Calculated properties

When orthorhombic AsGa<sub>4</sub>N<sub>3</sub> (space group Pmm2, orthorhombic) (+0.75% [010]/[100] shear strain) is calculated with PBEsol+D3, the near-Fermi-level density of states (DOS, window half-width ≈ 0.2 eV) is 0.087 states/eV per atom.
When orthorhombic Sb<sub>2</sub>Se<sub>3</sub> (space group Pnma, orthorhombic) (under uniaxial strain of +3% in the [010] direction) is calculated with PBE+D3(BJ), the a-axis length is 11.57 Å, the lattice constant b is 4.107 Å, the c lattice constant is 11.20 Å, the volumetric mass density is 5.997 g/cm³, the mean nearest-neighbour (NN) spacing is 2.697 Å and the minimum first-shell distance around Sb is 2.638 Å. As measured, Sb2Se3 (Pnma) has a = 11.77, b = 3.962, c = 11.62 Å (diffraction, on the paper's own axes). As measured, unstrained Sb2Se3 (orthorhombic, Pnma) has a density of 5.81 g/cm³ (298 K).
We ran PBE+U on orthorhombic F<sub>3</sub>FeNa (space group Cmcm, orthorhombic) (without spin polarization) and found that its calculated energy band gap is 3.90 eV.
When trigonal CdSSeZn (space group P3m1, trigonal) (pressure: 4 GPa) is calculated with Stillinger-Weber (force field) (remark: without LO-TO splitting), the maximum zone-center phonon frequency (no LO-TO splitting) is 447 cm-1.
We ran PBEsol on B2 AlRu (space group Pm-3m, cubic) (biaxially strained by +1.5% in the (001) plane) and found that its volumetric mass density is 7.936 g/cm³, its mean nearest-neighbour (NN) spacing is 2.592 Å, its minimum first-shell distance around Ru is 2.592 Å, its longest Ru–X distance (X = first-shell neighbor) is 2.592 Å and its strain perpendicular to the (001) plane is -1.340 %. As measured, unstrained AlRu (B2, Pm-3m) has a density of 7.95 g/cm³.
When NTi is calculated with PBE, the near-Fermi-level density of states (DOS, window half-width ≈ 0.2 eV) is 0.425 states/eV per atom, the average v<sub>F</sub> is 7.023 10⁵ m/s, the polycrystalline shear modulus in the Voigt-Reuss-Hill approximation is 185.1 GPa, the Young's modulus (Voigt–Reuss–Hill average) is 455.2 GPa, the elastic stiffness constant C<sub>11</sub> is 582.1 GPa and the elastic stiffness constant C<sub>12</sub> is 129.4 GPa. Experiment gives NTi (Fm-3m) a shear modulus of 176.2 GPa, a Young's modulus of 350 GPa, a C11 of 625 GPa (cubic) and a C12 of 171 GPa (cubic).
We ran optB88-vdW on MgCu2-type Zn<sub>2</sub>Zr and found that its near-Fermi-level density of states (DOS, window half-width ≈ 0.2 eV) is 1.272 states/eV per atom.
We ran LDA on tetragonal Pb<sub>4</sub>S<sub>3</sub>SnTe<sub>2</sub> (space group I4mm, tetragonal) (under uniaxial strain of +2% in the [110] direction) and found that its cell volume per atom is 28.4 Å³/atom.
When NbWMo (space group P3m1) (at 6 GPa) is calculated with PBEsol, the near-Fermi-level density of states (DOS, window half-width ≈ 0.2 eV) is 0.479 states/eV per atom and the average v<sub>F</sub> is 8.170 10⁵ m/s.
When triclinic Br<sub>2</sub>Cr (space group P-1, triclinic) is calculated with HSE06, the maximum site-projected spin moment is 3.725 Bohr magnetons.
When trigonal Lu<sub>2</sub>O<sub>9</sub>Sc<sub>3</sub>Y (space group P3m1, trigonal) is calculated with PBEsol, the effective mass of electrons is 1.36 m_0.
We ran PBEsol on antiperovskite Cr3GaN (space group Pm-3m) and found that its cell volume per atom is 10.8 Å³/atom.
We ran PBE+D3(BJ) on trigonal Ga<sub>4</sub>SSe<sub>3</sub> (space group P3m1, trigonal) (under uniaxial strain of +1% in the [1-100] direction) and found that its a-axis length is 3.763 Å, its c lattice constant is 15.71 Å, its volumetric mass density is 4.750 g/cm³, its mean nearest-neighbour (NN) spacing is 2.445 Å, its minimum first-shell distance around Ga is 2.395 Å and its longest Ga–X distance (X = first-shell neighbor) is 2.480 Å.
When tetragonal AlLa<sub>2</sub>O<sub>6</sub>Y (space group P4/mmm, tetragonal) is calculated with MACE-MPA-0 (machine-learned potential), the cell volume per atom is 13.6 Å³/atom.
We ran HSE06@PBE on Nowotny–Juza LiPZn and found that its calculated energy band gap is 1.91 eV. In experiments on it, the band gap is 2.04 eV (optical measurement at room temperature).
We ran PBE on orthorhombic Mo<sub>3</sub>Te<sub>8</sub>W (space group Pmm2, orthorhombic) and found that its calculated energy band gap is 0.74 eV.